Zr2Ni2Sn (P4/mbm): theory against experiment

### Volume
| source | value | notes |
|---|---|---|
| r2SCAN | 17.08 Å³/atom | calculated |
| PBE | 17.37 Å³/atom | calculated |
| lab | 17.05 Å³/atom | diffraction |